First-principles data

formula & space group & system & observed & method & remark & volume [Å³ per atom] \\
\hline
CaZnBiH & P3m1 & - & - & PET-MAD-S 1.6+D3(BJ) (machine-learned potential) & - & 20 \\
rhombohedral intermetallic Sc$_4$Au$_3$In & R$\bar{3}$m & under 3 GPa & - & LDA & - & 19 \\
Mg2Sc6C & Fm-3m & - & - & r2SCAN & - & 22 \\
tetragonal intermetallic Au$_4$Ag$_3$ & I4/mmm & - & - & HISS & - & 18 \\
HfNbAg & P4/nmm & - & - & SCAN & - & 19 \\
sinoite (N$_2$OSi$_2$) & - & +1.5% (001) biaxial strain & unstrained N2OSi2 (Cmc21): volume = 11.70 Å³/atom (diffraction) & mBEEF & - & 12 \\
LiO & C2/m & -3.6% uniaxial strain along [010] & unstrained LiO (P63/mmc): volume = 8.47 Å³/atom (diffraction) & PET-OMat-S+D3(BJ) (machine-learned potential) & - & 9 \\
AgAuCd2Ga2Te6 & P1 & - & - & r²SCAN+D4 & - & 32 \\
triclinic calcium magnesium aluminum selenide CaMg$_2$Al$_2$Se$_6$ & P1 & - & - & B3PW91 & - & 28 \\
Au2InBi2Sb & P-4m2 & - & - & HSE06 & - & 27 \\
orthorhombic intermetallic MoW$_3$ & Immm & - & - & r²SCAN+SOC & - & 16 \\
tetragonal intermetallic Sc$_3$Cu$_2$Zn & P4/mmm & - & - & r2SCAN & - & 17 \\
rhombohedral CuGe$_4$SSe$_4$ & R3m & - & - & MACE-MPA-0 (machine-learned potential) & - & 23 \\
tetragonal calcium copper germanide CaCu$_2$Ge$_2$ & I4/mmm & - & - & SevenNet-l3i5 (machine-learned potential) & - & 18 \\
hexagonal intermetallic LaCu$_2$Ni$_3$ & P6/mmm & - & - & LDA & - & 14 \\
BiTeF & P3m1 & - & - & rVV10 & - & 26 \\
tetragonal barium strontium nickel silicide BaSr$_3$Ni$_4$Si$_4$ & I4mm & +0.75% (100) biaxial strain & - & HSEsol & - & 24 \\
tetragonal potassium gold carbide KAuC$_2$ & P4/mmm & - & - & PET-OMat-S+D3(BJ) (machine-learned potential) & - & 23 \\
KRuO3 & P21/m & - & - & r2SCAN & - & 14 \\
monoclinic barium strontium indium phosphide Ba$_2$SrIn$_2$P$_4$ & C2/m & - & - & PBEsol & - & 27 \\
AlBW MAB phase & - & - & - & CHGNet 0.3.0 (machine-learned potential) & doubtful: it relaxed to a cell whose proportions differ from the given one's by over 8% & 13 \\
trigonal AsB$_4$P$_2$Sb & P3m1 & - & - & PBEsol & - & 14 \\
hexagonal zirconium titanium nitride ZrTiN$_2$ & P$\bar{6}$m2 & - & - & PET-OMat-S (machine-learned potential) & - & 11 \\
Zn2SeTe & I-42d & - & - & r2SCAN & - & 26 \\